DFT results

When rutile FeF2 [#136] is calculated with HSE06 hybrid DFT, the theoretical Eg is 3.68 eV. We ran Boltzmann equation in r2SCAN, with Hg's mass set to 112.4 on HgWN2 [#194] (temperature: 300, grain: 50, mass of: Hg, mass: 112.4) and found that its mean relative phonon linewidth at 300 K (BTE, r2SCAN, one element's mass changed) is 0.40 %, its share of κ_lat due to interband phonon tunnelling at 300 K (r2SCAN, Boltzmann equation, mass substitution on one element) is 0.25 %, its Γ_4ph/Γ_total of heat-carrying phonons at 300 K (r2SCAN, BTE, mass of one element changed) is 11.7 % and its phonon mean free path at 50% cumulative lattice thermal conductivity at 300 K (BTE, r2SCAN, one element's mass changed) is 125.7 nm. We ran r2SCAN meta-GGA on In2BiSb [#122] and found that its visible light transmittance of a film 10 nm thick is 37 %, its localised surface plasmon Q factor (−ε1/ε2) for 633 nm light is 0.00, its power reflection coefficient at 633 nm is 42 % and its reflectance difference between polarizations at 633 nm is 0 points. When Hf6C5 [#12] is calculated with r2SCAN+rVV10, the hyperbolic bandwidth is 0.00 eV, the CIELAB chroma is 1, the perceptual lightness L* is 72, the colour coordinate a* is -1, the colour coordinate b* is 0.0 and the minimum plasma energy over polarizations is 3.44 eV. We ran r2SCAN meta-GGA on SrTeO4 [#60] and found that its D_calc is 5.02 g/cm³, its energy relative to the most stable decomposition products is -112 meV/atom and its E_coh is 4.53 eV per atom. We ran HSE06, of the electrons alone, at long wavelengths on KAsTeO6 [#149] and found that its n_max − n_min is 0.250 and its refractive index is 1.676. When La2InTe [#63] is calculated with r2SCAN, at 300 K with vibrations, the r2SCAN volume at 300 K including vibrational effects is 34.22 Å³/atom. In the lab, LiNbO3 (R3c) shows a thermal conductivity of 4.18 W/(m K). When ferroelectric LiNbO3 [R3c] (temperature: 300) is calculated with Boltzmann equation in the hybrid HSE06, the average lattice thermal conductivity at 300 K from the Boltzmann transport equation (HSE06) is 4.01 W/(m K), the HSE06 Boltzmann-transport lattice thermal conductivity κl along the poorest-conducting direction at 300 K is 3.55 W/(m K), the max/min LTC anisotropy at 300 K (DFT-HSE06 + BTE) is 1.39, the mean ratio of phonon linewidth to phonon frequency at 300 K from the Boltzmann equation with HSE06 force constants is 3.53 % and the proportion of lattice thermal conductivity due to interband phonon tunnelling at 300 K (Boltzmann transport, HSE06) is 12.22 %. When BaLaBi [#139] is calculated with r2SCAN meta-GGA, the rigidity modulus is 16 GPa and the elastic modulus (E) is 41 GPa. We ran Boltzmann equation in r2SCAN+rVV10 on chalcopyrite MgSnAs2 and found that its lattice thermal conductivity anisotropy ratio κ_max/κ_min at 300 K (BTE, r2SCAN) is 1.04, its smallest principal value of the lattice thermal conductivity tensor at 300 K from the Boltzmann transport equation with r²SCAN is 12.88 W/(m K), its mean phonon Γ/ω (r2SCAN+vdW, 300 K) is 0.8 % and its direction-averaged lattice contribution to the thermal conductivity at 300 K from Boltzmann transport theory at the r2SCAN level is 13.06 W/(m K). We ran r2SCAN meta-GGA on NaCaNdF6 [#143] and found that its bulk modulus B is 83 GPa. We ran Boltzmann equation in r2SCAN+rVV10 on Ga2SnTe [#122] and found that its wave-like tunneling fraction of the lattice thermal conductivity at 300 K from the Boltzmann transport equation with r2SCAN is 2.00 %, its lattice thermal conductivity anisotropy ratio κ_max/κ_min at 300 K (BTE, r2SCAN) is 1.15, its smallest principal value of the lattice thermal conductivity tensor at 300 K from the Boltzmann transport equation with r²SCAN is 8.45 W/(m K), its average relative linewidth ⟨Γ/ω⟩ at 300 K from the r2SCAN phonon Boltzmann equation is 1.20 % and its direction-averaged lattice contribution to the thermal conductivity at 300 K from Boltzmann transport theory at the r2SCAN level is 9.29 W/(m K). We ran r2SCAN meta-GGA on TiV6Mo5 [#156] and found that its bulk modulus B is 199 GPa. We ran r2SCAN+rVV10 on the (11-20) surface plane of Co4Ni3 [#146] and found that its E_surf is 2.99 J/m². In experiments on ScS (Fm-3m), the volume is 17.23 Å³/atom (diffraction) and the formation enthalpy is -413 kJ/mol (powder, 298 K, mass-loss Knudsen effusion). When rock-salt ScS [Fm-3m] (compare: structure) is calculated with DFT-LDA, the volume in the local-density approximation is 16.56 Å³/atom and the E_form calculated within the LDA is -2.104 eV per atom. When Hf4ZrC4 [C2/m] is calculated with r2SCAN meta-GGA, the logarithmic moment ω_log of the Eliashberg spectral function at the r2SCAN level is 33.2 meV and the r2SCAN product λ⟨ω²⟩ of EPC constant and mean square phonon frequency is 598 meV². We ran r2SCAN+rVV10 on CsNaAg2Te2 [C2/m] and found that its bulk modulus B is 23 GPa. We ran HSE06 hybrid DFT on Ge3MoO6 [C2/c] and found that its theoretical Eg is 2.78 eV. When Ho2Pt [#62] is calculated with r2SCAN meta-GGA, the bulk modulus B is 78 GPa. We ran r2SCAN meta-GGA on the (10-14) surface of MgCdO2 [R-3m] and found that its E_surf is 0.84 J/m². When MgHf2 [#139] is calculated with r2SCAN meta-GGA, the net magnetization is 0.00 μB/atom. We ran r2SCANh on Ba8Ti3Nb4O24 [#164] (remark: without LO-TO splitting) and found that its highest optical phonon frequency at Γ is 879 1/cm. When the (11-21) surface plane of CaCu5-type SrCu5 [#191] is calculated with r2SCAN+rVV10, the E_surf is 1.30 J/m². When TaNb2C2 [#166] is calculated with r2SCAN, intrinsic part, bands filled at 300 K, the σSH (r2SCAN, spin ∥ spin current) is 69 ħ/e S/cm and the spin Hall conductivity σSH from the r2SCAN meta-GGA is -337 ħ/e S/cm.